Simulation summary

Be1 H1 Sb1 Sr1 [P3m1], under uniaxial strain of -3% in the [0001] direction by r2SCAN meta-GGA => strain-induced change in total energy 4.355 meV atom⁻¹, uniaxial stress (tension positive) -2.421 GPa
KY2NbO6 [C2/m] by HSE06 hybrid DFT => formation energy per atom -3.16 eV per atom
ordered Mg₀.₅Zn₀.₅O [Pmn2₁] by GGA-PBEsol => cell volume per atom 12.3 A^3/atom
PtNi5 [P-6m2], -0.75% biaxial strain in the (0001) plane by HSE06 hybrid DFT (remark: doubtful: the run may have ended in a false, metastable or unconverged electronic or spin state) => lowest zone-center optical phonon frequency (negative if imaginary) -140.1 cm^-1
Ag1 Sb1 Sn1 [F4̄3m], under uniaxial strain of +2.25% in the [001] direction by vdW-DF2 => strain-induced change in total energy 1.797 meV atom⁻¹, uniaxial stress (tension positive) 0.906 GPa
PbZn3Se3Te [P3m1] by GGA-PBEsol (remark: doubtful) => relative permittivity εr (electronic contribution, averaged over directions) 9.210, directionally averaged long-wavelength refractive index 3.035
Ba2N2H [C2/c] by r²SCAN+SOC => cell volume per atom 20.8 A^3/atom
Cd6 S4 Se1 Te1 [P3m1] by GW (G0W0 from HSE06) => calculated min. direct gap 0.918 eV
Hf5 W1 [P4/mmm] by HISS => calculated energy band gap 0.00 eV
Ga3 Ir3 Li2 Mg1 Ni3 [Imm2] by PET-OMat-S (machine-learned potential) => formation energy per atom -0.38 eV per atom
B1 Co1 Mn1 [Ima2] by SevenNet-0 (machine-learned potential) => cell volume per atom 8.9 A^3/atom
HfZrB4 [Pmmm] by PET-OMAD-S (machine-learned potential) (remark: without LO-TO splitting) => highest Γ-point phonon frequency 757 cm^-1
ZrPd2P2 [P-3m1] by r2SCAN meta-GGA => room-temperature resistivity 24.0 micro-ohm cm
Hf3AgGa2 [P4/mmm] by PET-OMat-S (machine-learned potential) => cell volume per atom 18.7 A^3/atom
Cd2 Hg3 S1 Se1 Te3 [Cm] by DFT-LDA (remark: doubtful: it includes the strain energy of another functional's geometry) => formation energy per atom -0.27 eV per atom
Ba3CaTe4 [Cmmm] by DD-RSH-CAM+SOC => calculated min. direct gap 2.389 eV
hexagonal-diamond Ge [P63/mmc], -1% uniaxial strain along [1-100] by r2SCAN meta-GGA => average lateral strain 0.165 %
Ni1 Pt1 Rh10 [I4/mmm] by rVV10 (remark: doubtful: it includes the strain energy of another functional's geometry) => enthalpy of mixing ΔH_mix from the P4/mmm end members Rh₅Pt and Rh₅Ni -6.682 meV atom⁻¹
Hf2 S3 Se3 Sn1 [P3m1], +3% equibiaxial strain in (0001) by B3LYP+SOC => calculated energy band gap 1.35 eV
MgGeN₂ (magnesium germanium nitride) [R3m], +3% equibiaxial strain in (101̄0) by r2SCAN meta-GGA => cell volume per atom 12.4 A^3/atom
Al1 Zn3 [Pm3̄m] by GGA-PBEsol (remark: without LO-TO splitting) => highest Γ-point phonon frequency 242 cm^-1
ScBa2TaO6 [Amm2] by r2SCAN meta-GGA (remark: doubtful) => effective mass of electrons 0.68 mₑ
Cs1 K1 Mg4 P4 Rb2 [I4mm] by MACE-MPA-0+D3(BJ) (machine-learned potential) => cell volume per atom 25.4 A^3/atom
Ga1 Na1 S2 [P3̄m1] by GGA-PBEsol => bulk modulus B0 59 GPa
CoAs2 [P21/c] by r2SCAN meta-GGA => cell volume per atom 15.3 A^3/atom [measured: volume = 15.42 Å³/atom (diffraction)]
MgVO2 [C2/m], -1% uniaxial strain along [100] by MACE-MPA-0+D3(BJ) (machine-learned potential) => cell volume per atom 10.2 A^3/atom
Cd1 Pb1 S3 Sn1 [P3m1], -0.75% equibiaxial strain in (0001) by HISS (remark: without LO-TO splitting) => highest Γ-point phonon frequency 264 cm^-1
Hf1 Ir1 Mg1 Tl1 [F4̄3m], lattice fixed to that of MgHfIrAl by PBEsol+D3(BJ)-ATM => lowest zone-center optical phonon frequency (negative if imaginary) 156.2 cm^-1, relative permittivity εr (electronic contribution, averaged over directions) 18.57, directionally averaged long-wavelength refractive index 4.310, ne − no 0.000
LaZrTaO6 [P42nm] by r2SCAN meta-GGA => density 6.715 g cm⁻³, average nearest-neighbor distance 2.049 Å, lattice parameter a 4.993 Å, cell parameter along the c axis 10.06 Å, La-site bond length averaged over the 6 nearest neighbours 2.400 Å
B2 Ba2 Ca1 S2 Se4 [P1̄] by HSE06 hybrid DFT => calculated energy band gap 2.69 eV
LiVCoAl [F-43m], -1.2% biaxial strain in the (001) plane by PET-OMat-S (machine-learned potential) => strain-induced change in total energy 2.718 meV atom⁻¹, mean in-plane stress σ∥ (positive = tensile) -3.060 GPa
hexagonal cadmium(II) selenide, -0.5% equibiaxial strain in (112̄0) by vdW-DF2 (remark: doubtful: the gap is so narrow that the bands may be crossed or inverted) => calculated min. direct gap 0.080 eV [measured: unstrained CdSe (α, P63mc): band gap = 1.74 eV (298 K)]